DFT results

Crystal; Space group; System; Theory; Result; expt.
monoclinic ZrO2; P21/c; (001) surface, 10.4 Å film; DFT (LDA); EA 4.0 eV; ZrO2 (phase not stated): electron affinity = 2.5 eV
monoclinic Ga6NP2As3; Cm; -; PET-MAD-S 1.6 (machine-learned potential); "shear modulus (VRH average) 48.59 GPa; E_VRH 120.9 GPa; Voigt-Reuss-Hill Poisson ratio ν_VRH 0.244; Vickers hardness predicted by an empirical model 7.337 GPa; speed of sound (longitudinal, polycrystalline) 5.343 km/s; shear sound speed (polycrystalline) 3.108 km/s"; -
monoclinic ZrW3Te8; Pm; -; rVV10; volume per atom 27 Å^3/atom; -
ScAlN2; R-3m; neutral Sc vacancy, 28-atom cell; mBJ; "theoretical maximum bandgap in the neighbourhood of the Fermi energy 1.309 eV; theoretical energy gap between occupied and unoccupied states 0.000 eV"; -
monoclinic YLaSi2O7; C2; -; DFT-PBEsol; "a 7.069 Å; b 9.132 Å; c 4.730 Å; calculated density 4.386 g/cm^3; mean nearest-neighbour (NN) spacing 1.756 Å; conventional unit cell angle β 100.9 degrees"; -
sulvanite Cu3VS4; P-43m; -; DFT (LDA); volume per atom 18 Å^3/atom; volume = 19.59 Å³/atom (diffraction)
orthorhombic ordered Zr0.5Hf0.25Ti0.25O2; Immm; -; DFT-PBE; excess enthalpy over a mechanical mixture of Cmmm ZrTiO4 and Cmmm ZrHfO4 1.787 meV/atom; -
rhombohedral ordered Ba0.5Sr0.5F2; R-3m; -; HSE06@PBE; theoretical Eg (direct) 8.638 eV; -
trigonal ordered Zr0.5Ti0.5SSe; P3m1; with -3% equibiaxial strain applied parallel to (0001); LDA (VWN); theoretical energy gap between occupied and unoccupied states 0.000 eV; -
rhombohedral Ta3C2N; R32; -; DFT-PBEsol; "speed of sound (longitudinal, polycrystalline) 6.355 km/s; shear sound speed (polycrystalline) 3.658 km/s; θD from the mean sound velocity 542.5 K"; -
rhombohedral NaBiAsBr; R3m; neutral missing As atom, 28 atoms per supercell; r2SCAN+D3(BJ); "average outward movement of the atoms coordinating the defect site -0.070 Å; largest displacement magnitude among host-lattice atoms 0.211 Å"; -
tetragonal Ca2TiSnO6; P4/mmm; -; MACE-MPA-0 (machine-learned potential); volume per atom 13 Å^3/atom; -
monoclinic ordered Al1.5Ga0.5BP3; Pm; -; DFT-PBE; volume per atom 18 Å^3/atom; -
VCrMo2N4; P-3m1; -; SevenNet-0 (machine-learned potential); heat of formation -0.7 eV per atom; -
zircon-type lutetium phosphate (110); I41/amd; d_slab = 4.8 Å; PET-OMat-S+D3(BJ) (machine-learned potential); γ_surf 1.2 J/m2; -
monoclinic YSc4GaN6; P2/m; C incorporated on the N sublattice (site 2 of 4), on 1 of 12 sublattice sites; DFT-PBEsol; substitution energy E_sub 4.0 eV; -